Calculated properties

Formula; Space group; Case; Functional; V/N [Å³/atom]; experimental value
HfPtRhIn; F-43m, cubic; -; HISS; 17; -
In4BAs5; Imm2, orthorhombic; -; GGA-PBEsol; 25; -
Hf4CO; P2/m, monoclinic; -; HSEsol; 16; -
TiMoGe; Pmm2, orthorhombic; -; SevenNet-0 (machine-learned potential); 16; -
Ti2Ru3Al; P4/mmm, tetragonal; -; MS-B86bl; 14; -
BaBeSi; Pnma, orthorhombic; -; GGA-PBEsol; 24; -
mercury indium selenide (HgIn2Se4); P-42m, tetragonal; -; r²SCAN; 29; HgIn2Se4 (I-4): volume 28.00 Å³/atom (diffraction)
Ca2AlBiO6; I4/m, tetragonal; -; HSE; 12; -
ordered Al0.25In0.75Se2; Cm, monoclinic; -; rVV10; 26; -
AuSnSb; P3m1, trigonal; P = 1.5 GPa; GGA-PBEsol; 24; -
ordered Sr0.75Ca0.25O; Cmmm, orthorhombic; -; r²SCAN+D3(BJ)-ATM; 16; -
Ge2SSeTe2; P3m1, trigonal; -; rVV10; 26; -
YCu2Si2; I4/mmm; -; HISS; 16; -
MgLaScCd; F-43m, cubic; under uniaxial strain of +2% in the [100] direction; r²SCAN+D3(BJ); 26; -
NaLiTe; P4/nmm, tetragonal; -; LDA; 23; NaLiTe (Pnma): volume 25.07 Å³/atom (diffraction)
magnesium metagermanate ilmenite; -; under uniaxial strain of +1% in the [0001] direction; r²SCAN; 10; unstrained MgGeO3 (R-3): volume 9.67 Å³/atom (diffraction)